Computed values

At the DFT-PBE level, Al2 As1 B1 N4 in Pm shows a volume of 9.8 Å³/atom.
According to DFT-PBEsol, Al1 In1 N2 in P3m1 (+2.25% uniaxial strain along [1-100], other dimensions held) (remark: without LO-TO splitting) has a highest zone-center phonon frequency of 687 cm-1.
According to DFT (LDA), B2 C2 Hg1 Li1 in P-3m1 (at 8 GPa) has a density of states within about 0.2 eV of the Fermi level of 0.243 states/eV per atom.
According to DFT-PBE, Hf1 Si4 Ti3 in Pm has a density of states within about 0.2 eV of the Fermi level of 0.302 states/eV per atom.
According to DFT (r2SCAN), Li2TaNbO6 in C2 (-0.75% biaxial strain in the (001) plane) has an energy relative to the unstrained cell of 1.203 meV/atom and a mean in-plane stress, positive in tension of -2.171 GPa.
According to DFT-PBEsol, ZnN2O6 in Pa-3 (-3% biaxial strain in the (110) plane) has a hole mass (harmonic mean over directions) of 3.211 m_e, an energy relative to the unstrained cell of 5.405 meV/atom and a mean in-plane stress, positive in tension of -2.068 GPa.
At the DFT (LDA) level, O6 Ru1 Sr2 Zr1 in I4/m (remark: doubtful: it includes the strain energy of another functional's geometry) shows a formation energy of -2.96 eV/atom.
According to DFT (LDA), S1 Se1 Zn2 in Amm2 has a density of states within about 0.2 eV of the Fermi level of 0.166 states/eV per atom and a mean Fermi velocity of 3.458 10⁵ m/s.
According to r2SCAN+D3(BJ), Al2 Ga1 In1 O6 in R3 (-2% uniaxial strain along [0001]) has a volume of 9.6 Å³/atom.
According to PBEsol+SOC, β-brass (CuZn) in Pm-3m has a density of states within about 0.2 eV of the Fermi level of 0.242 states/eV per atom and a mean Fermi velocity of 13.46 10⁵ m/s.
According to DFT (LDA), Fe3CoB2 in Fmm2 (-0.8% biaxial strain in the (010) plane) has a density of states within about 0.2 eV of the Fermi level of 0.800 states/eV per atom, a spin polarisation near the Fermi level of -1.48 %, a largest spin moment on one atom of 1.607 μB, an energy relative to the unstrained cell of 1.870 meV/atom and a mean in-plane stress, positive in tension of -4.474 GPa.
According to PET-MAD-S 1.6 (machine-learned potential), Hf1 N4 Nb2 Ti1 in Pmm2 has a shear modulus (Hill average) of 185.0 GPa, a Young's modulus (Hill average) of 439.8 GPa, a Poisson's ratio (Hill average) of 0.189, a longitudinal speed of sound in a polycrystal of 7.248 km/s, a transverse speed of sound in a polycrystal of 4.490 km/s and an elastic Debye temperature of 671.2 K.
According to DFT-PBE, O9 Sr3 Ti2 Zr1 in P4/mmm (+3% biaxial strain in the (001) plane) has a volume of 13.7 Å³/atom.
At the r2SCAN+D3(BJ) level, LuS (lutetium monosulfide) in P6_3mc shows a formation energy of -1.66 eV/atom. Experiment gives LuS (Fm-3m) a formation enthalpy of -416.6 kJ/mol, or -2.159 eV/atom (powder, 298 K, Knudsen effusion mass spectrometry with Gibbs-Duhem integration).
At the PW91 level, PbH2 in Pnma shows a volume of 17.9 Å³/atom.
At the PET-MAD-S 1.6+D3(BJ) (machine-learned potential) level, NaLiSe in P4/nmm shows a bulk modulus of 31 GPa.
At the GW (G0W0 from PBEsol) level, Y3InN4 in Cmmm shows a calculated smallest direct gap of 1.455 eV.
At the SevenNet-l3i5 (machine-learned potential) level, Ni2 Os1 Si1 in Fm-3m (remark: without LO-TO splitting) shows a highest zone-center phonon frequency of 167 cm-1.
According to DFT-PBEsol, Al1 Ga1 P2 in Pmn2_1 (+3% biaxial strain in the (001) plane, other dimensions held) (remark: without LO-TO splitting) has a highest zone-center phonon frequency of 408 cm-1.
According to DFT-PBEsol, Ge3Hf3N8 in P-6 (remark: doubtful: it includes the strain energy of another functional's geometry) has a formation energy of -0.93 eV/atom.
At the DFT-PBE level, Ag3 Cd1 Ni1 Se4 in P-43m (spins alternating (001) planes) shows a calculated band gap of 0.00 eV.
At the DFT-PBEsol level, L12 triiron aluminide shows a volume of 11.7 Å³/atom.
At the DFT (r2SCAN) level, Mo1 N4 Zr3 in Cmmm (at 6 GPa) shows a density of states within about 0.2 eV of the Fermi level of 0.263 states/eV per atom.
At the RPBE level, rock-salt magnesium telluride shows a calculated band gap of 0.56 eV. In the lab, MgTe (zincblende, F-43m) shows a band gap of 3.4 eV (direct, low temperature).